DFT results

PBEsol predicts that Cd4MgS5 (R3m) (remark: without LO-TO splitting) has a top optical phonon of 364 cm-1.
PBEsol gives Pb2GeSeTe2 (Imm2) a volume of 29.2 Å³/atom.
HSE06 gives HfTa3CN3 (P3m1) a calculated band gap of 0.00 eV.
LDA gives K2P2SO5 (Imm2) a mean electron mass of 0.61 m_e.
HSEsol predicts that Hf2Mn3Ir (R-3m) (-2% (11-20) biaxial strain) (remark: not the ground state) has a net moment of 1.37 μB/atom.
BLYP+SOC gives LiZrPdIn (F-43m) a volume of 18.3 Å³/atom.
r2SCAN gives Sr2In2O5 (C2/m) an energy of formation of -2.32 eV/atom.
r2SCAN gives Sc2InY3N6 (P-3m1) (remark: without LO-TO splitting) a top optical phonon of 611 cm-1.
AM05 gives Ca3Ta2O8 (C2/m) a mean electronic relative permittivity of 3.576 and a long-wavelength refractive index (mean over directions) of 1.891.
r2SCAN+rVV10 gives D019 Ni3Sn a volume of 12.4 Å³/atom. Measurements on Ni3Sn (P63/mmc) find a volume of 12.89 Å³/atom (diffraction).
PBEsol predicts that RbGaIn2Cl6 (R3) has a density of 3.312 g/cm³, a mean distance to the nearest neighbour of 2.588 Å, a lattice constant a of 7.621 Å, a lattice constant c of 17.87 Å and a mean distance from the Ga site to its 6 nearest neighbours of 2.379 Å.
r2SCAN gives Mg3ZnSi2S8 (R-3m) a mean electron mass of 0.24 m_e.